DFT results

Cs2RbKCd4P4 (space group C2/m) by N12-SX (remark: doubtful: it includes the strain energy of another functional's geometry) => CsKCd2P2–CsRbCd2P2 mixing energy (P-3m1 endmembers as reference) 2.328 meV/atom
Ag3TeSe3Br (space group R3m), nitrogen-for-selenium substitution, substituted fraction x = 1/12 by vdW-DF-C09 (remark: doubtful: it includes the strain energy of another functional's geometry) => substitution energy E_sub 1.75 eV
Sr2Pt2SiGe5 (space group Amm2) by MACE-MPA-0 (machine-learned potential) => volume 20.7 A^3/atom
Sr2IrN2 (space group I4/mmm), neutral iridium vacancy, 25-site supercell by r2SCAN meta-GGA => mean radial displacement of the defect's first coordination shell (positive outward) 0.328 angstrom, largest atomic shift in the host crystal 0.328 angstrom
FeCoGa (space group I4mm), neutral gallium on the cobalt site, 27-site supercell by DFT (PBEsol) => mean radial displacement of the defect's first coordination shell (positive outward) 0.044 angstrom, largest atomic shift in the host crystal 0.050 angstrom
GeBiTe3 (space group P-1), Al substituting for Ge, 1 in 6 by DFT (PBEsol) => lattice constant a 4.219 angstrom, cell parameter along the b axis 6.081 angstrom, c 11.96 angstrom, mean dopant-site bond length (CN = 6) 2.873 angstrom, relative change in volume per atom 0.138 %
uranyl metaborate (space group C2/c) by r2SCAN+D3(BJ) => lattice constant a 12.54 angstrom, cell parameter along the b axis 4.177 angstrom, c 10.29 angstrom, theoretical density 5.196 g/cm^3, mean nearest-neighbour distance 1.487 angstrom, angle between the a and c axes of the conventional cell 122.5 degrees; vs experiment: a = 12.504, b = 4.183, c = 10.453 Å (diffraction structure determination, on the paper's own axes), density 5.1 g/cm³ (calculated from X-ray cell, X-ray diffraction)
Co3Si(100) slab (space group Pmmn), 7.9 Å thick by HSEsol => calculated bandgap 0.00 eV; vs experiment: bulk Co3Si (phase not stated): band gap 0 eV (metallic, no gap)
CaAuSb, (10-10) film, about 8 Å thick by r2SCAN meta-GGA => valence band maximum below the vacuum level 4.39 eV
Mg2Pt4Pd2B, thin film exposing the (101) face, t_film ≈ 9 Å, surface ∥ parent {111}_cubic by BEEF-vdW => E_vac − E_F 5.16 eV
Zr2TiGeO8 (space group P2), bismuth-for-germanium substitution, substituted fraction x = 1/4 by r2SCAN meta-GGA => substitution energy E_sub 2.86 eV
ordered Zr0.5Ti0.5Se2 (space group P2/m), ruthenium-for-titanium substitution, substituted fraction x = 1/4 by DFT (PBEsol) => average DOS within approximately ±0.4 eV of the Fermi level 0.395 states/eV per atom, total spin moment per cell 0.000 μ_B, maximum local spin moment 0.000 μ_B